With vdW-DF2, we obtain for intermetallic ZnAl2 (P-3m1) (remark: doubtful: the k-mesh, or the interpolation on it, may be too coarse) a DOS within ~0.2 eV of EF of 0.355 states/eV per atom.
Calculations on AlBNP (P-6m2) with r²SCAN+D3(BJ) yield a volume of 15 Å³/atom.
With DFT (PBEsol), we obtain for Ta5NbC6 (tantalum niobium carbide) (C2/m) (+0.8% uniaxial strain along [100]) a volume of 11 Å³/atom.
With DFT (PBE), we obtain for CoPt3GeSi3 (Pm) (-1.5% uniaxial strain along [100]) a volume of 15 Å³/atom.
Calculations on KYHf2O6 (Amm2) with DFT (PBEsol) yield a directionally averaged hole effective mass (harmonic mean) of 1.579 m_e.
Calculations on beryllium sulfide (P42/mnm) with HSE06@PBE yield a calculated lowest direct bandgap of 4.963 eV.
Calculations on K2ZnO2 (potassium zinc oxide) (Immm) with DFT (PBE) (remark: without LO-TO splitting) yield a maximum zone-center phonon frequency (no LO-TO splitting) of 481 cm-1.
Calculations on rock-salt CaO (Fm-3m) (at 0.5 GPa) with PW91 yield a calculated bandgap energy of 3.7 eV. Experiment gives CaO (NaCl type, Fm-3m) at ambient pressure a band gap of 7.0 eV (approximate value).
With r²SCAN+rVV10, we obtain for Nb2AlC MAX phase (P63/mmc) a calculated bandgap energy of 0.0 eV. Experimentally, it has a band gap of 0 eV (a metal, no gap).
With DFT (PBE), we obtain for SnSi2O6 (C222) a volume of 17 Å³/atom.
Calculations on InGa3Al2N6 (indium gallium aluminum nitride) (P3m1) with DFT (PBE) yield an electron effective mass m* of 0.19 m_e.
Calculations on TaNbMo2 (P2/m) with SevenNet-l3i5 (machine-learned potential) yield a Voigt–Reuss–Hill shear modulus of 44.56 GPa, a VRH Young's modulus of 125.3 GPa, a VRH Poisson's ratio of 0.406, an aggregate compressional wave velocity VP of 4.972 km/s, a vt (polycrystal) of 1.978 km/s and a Debye temperature from elastic constants of 259.6 K.